vanadium niobium oxide (VNbO4) in P2_1/c; PET-OMat-S (machine-learned potential); mean atomic volume 11.7 A^3/atom
WSSe in P-6m2, +3% (0001) biaxial strain; PET-OMat-S+D3(BJ) (machine-learned potential); mean atomic volume 19.6 A^3/atom
zinc-blende BP in F-43m; GGA-PBE; mean atomic volume 11.7 A^3/atom; vs expt.: volume = 11.77 Å³/atom (diffraction)
Al2PAs in R3m, -0.5% (0001) biaxial strain; GFN1-xTB (tight binding); mean atomic volume 21.3 A^3/atom
rock-salt ScN in Fm-3m; GGA-PBE; mean atomic volume 11.5 A^3/atom; vs expt.: volume = 10.94 Å³/atom (diffraction)
tantalum niobium nitride (TaNb2N3) in Amm2, uniaxial strain ∥ [010]: +3%; GGA-PBEsol; mean atomic volume 10.8 A^3/atom
WO2 in Cmcm; GGA-PBEsol; mean atomic volume 9.7 A^3/atom; vs expt.: WO2 (P21/c): volume = 11.09 Å³/atom (diffraction)
indium aluminum arsenide (InAl2As3) in P3m1; GGA-PBE; mean atomic volume 25.6 A^3/atom
SrEuTi2O6 in I-42m; LDA; mean atomic volume 11.3 A^3/atom
Sn2CO2 in I-4m2; LDA+U; mean atomic volume 14.1 A^3/atom
calcium indium arsenide (CaInAs) in P6_3/mmc; MACE-MPA-0 (machine-learned potential); mean atomic volume 25.9 A^3/atom
In2B3N3P2 in Cm, P = 5 GPa; GGA-PBE; mean atomic volume 11.5 A^3/atom